First-principles data

[PBEsol+SOC] MnO (Cmc21, orthorhombic), -3% biaxial strain in the (001) plane: maximum spin magnetic moment on a single atom = 4.112 μ_B, magnitude of the largest atomic orbital magnetic moment = 0.001 μ_B [experiment: unstrained MnO (Fm-3m): ordered moment = 4.58 μB (for Mn)]
[rVV10] Hf2S3Se3V (P3m1, trigonal): maximum spin magnetic moment on a single atom = 1.248 μ_B
[HISS] monoclinic wolframite-type CuO4W (P2/c, monoclinic) (remark: not the ground state): maximum spin magnetic moment on a single atom = 0.820 μ_B [experiment: CuO4W (P-1): ordered moment = 0.67 μB (for Cu)]
[HSE06 hybrid DFT] Eu4MgSe2Te3 (R3m, rhombohedral): maximum spin magnetic moment on a single atom = 6.955 μ_B
[HISS] O (P42/mnm, tetragonal): maximum spin magnetic moment on a single atom = 0.660 μ_B
[PBEsol+SOC] Y2Mn2FeCoGe4 (C222) (remark: doubtful: the result may owe much to the strain of another method's geometry): maximum spin magnetic moment on a single atom = 2.774 μ_B
[HSE06 hybrid DFT] CsOsF6 (R-3), -3% uniaxial strain along [1-100]: maximum spin magnetic moment on a single atom = 1.727 μ_B, E_strain = 1.010 meV per atom, axial stress under uniaxial loading (tensile positive) = -0.573 GPa
[TASK] FeI4Na (I-4, tetragonal) (remark: not the ground state): maximum spin magnetic moment on a single atom = 3.895 μ_B